Simulation summary

r2SCAN0 run on chalcopyrite magnesium silicon arsenide, biaxial ε∥ = -3%, (100) plane finished: onset of strong absorption (10 per μm) = 3.693 eV, reflectance at 589 nm = 24.12 %, refractive index at 589 nm = 2.930, extinction coefficient at 589 nm = 0.000, refractive index at 193 nm = 2.527, extinction coefficient at 193 nm = 2.747
SevenNet-l3i5 (machine-learned potential) run on SnRbCsF6 (space group P312) finished: volume = 25.0 Å³/atom
DFT (PBEsol) run on gallium antimonate (space group C2/m) finished: volume = 12.6 Å³/atom
r2SCAN+SOC run on Sn4Au3Ba2As (space group P-4m2) finished: theoretical band gap = 0.00 eV
mTASK run on ZnHg2Be2Te5 (space group I-4m2) finished: theoretical band gap = 1.43 eV
DFT (PBEsol) run on PbMn2MgO6 (space group R3) finished: formation energy = -1.77 eV/atom
DFT (PBEsol) run on Ti5Co6Mo (space group Cmmm) finished: magnetic moment = 0.54 μB/atom
DFT (PBEsol) run on Al4NiCoAg2 (space group P4mm) finished: elastic constant C13 = 121.7 GPa, elastic constant C33 = 145.5 GPa, elastic constant C44 = 67.24 GPa, largest spin moment on one atom = 0.487 μB, Poisson's ratio (Hill average) = 0.334, longitudinal speed of sound in a polycrystal = 5.508 km/s
DFT (r2SCAN) run on NiPtCuAl3 (space group Pmm2), at 7.5 GPa finished: lattice constant a = 4.112 Å, lattice constant b = 4.108 Å, lattice constant c = 5.367 Å, density = 7.295 g/cm³, mean distance to the nearest neighbour = 2.417 Å, shortest distance from Al to its first shell of neighbours = 2.428 Å
HSE06+D3 run on carbon dioxide-III (space group Cmce), ε_[100] = +1.2%, uniaxial finished: theoretical smallest direct gap = 8.739 eV, hole mass (harmonic mean over directions) = 3.088 m_e
MACE-MPA-0 (machine-learned potential) run on Ni3Pt2CoFe2 (space group Pmmm) finished: shear modulus (Hill average) = 100.2 GPa, Young's modulus (Hill average) = 259.0 GPa, Poisson's ratio (Hill average) = 0.292, longitudinal speed of sound in a polycrystal = 5.298 km/s, transverse speed of sound in a polycrystal = 2.871 km/s, elastic Debye temperature = 410.1 K
DFT (r2SCAN) run on W4HfSi3C8 (space group P3m1), biaxial ε∥ = -1.5%, (0001) plane finished: theoretical band gap = 0.00 eV
WC run on Ru5Cr (space group P-62m) finished: theoretical band gap = 0.00 eV
hybrid DFT (HSE06) run on SnGeSi4N8 (space group I-4) (remark: doubtful: two programs disagree under PBEsol) finished: formation energy = -0.70 eV/atom
PET-OMat-S (machine-learned potential) run on Al8Pt3CuRu4 (space group I4/mmm) finished: elastic constant C44 = 108.5 GPa, Poisson's ratio (Hill average) = 0.282, longitudinal speed of sound in a polycrystal = 5.653 km/s, transverse speed of sound in a polycrystal = 3.114 km/s, elastic Debye temperature = 431.0 K
DFT (PBEsol) run on Ni2In-type FeMnGe, ε_[1-100] = +3%, uniaxial finished: density of states within about 0.2 eV of the Fermi level = 0.764 states/eV per atom, spin polarisation near the Fermi level = 1.20 %, largest spin moment on one atom = 2.213 μB, energy relative to the unstrained cell = 6.075 meV/atom, uniaxial stress, positive in tension = 5.072 GPa
DFT (LDA) run on In2PSb (space group P-4m2), at 1.5 gigapascals (remark: doubtful) finished: density of states within about 0.2 eV of the Fermi level = 0.384 states/eV per atom
DFT (PBEsol) run on Al4As3Sb (space group I212121) finished: onset of strong absorption (10 per μm) = 2.298 eV, reflectance at 589 nm = 36.72 %, refractive index at 589 nm = 4.058, extinction coefficient at 589 nm = 0.263, refractive index at 193 nm = 1.003, extinction coefficient at 193 nm = 2.463
r2SCAN-L run on Li2MgY3S6 (space group C2/m) (remark: doubtful: the cell isn't fully relaxed) finished: density of states within about 0.4 eV of the Fermi level = 0.236 states/eV per atom
SevenNet-0 (machine-learned potential) run on VSc2PO8 (space group Amm2) (remark: without LO-TO splitting) finished: highest zone-center phonon = 1036 cm-1
GAM run on AgSbS2 (space group P4mm) finished: volume = 24.6 Å³/atom [measured: AgSbS2 (C2/c): volume = 23.17 Å³/atom (diffraction)]
v2-sregTM run on Pd12Mn3Ta (space group P4/mmm) finished: density of states within about 0.4 eV of the Fermi level = 0.677 states/eV per atom, spin polarisation near the Fermi level = 0.53 %, largest spin moment on one atom = 4.002 μB
PET-MAD-S 1.6 (machine-learned potential) run on InGa2Sc3N6 (space group Amm2), +2% biaxial strain in the (001) plane finished: energy relative to the unstrained cell = 6.913 meV/atom, mean in-plane stress, positive in tension = 4.290 GPa
DFT (LDA) run on Si2S3 (space group P-31m) finished: density of states within about 0.2 eV of the Fermi level = 0.364 states/eV per atom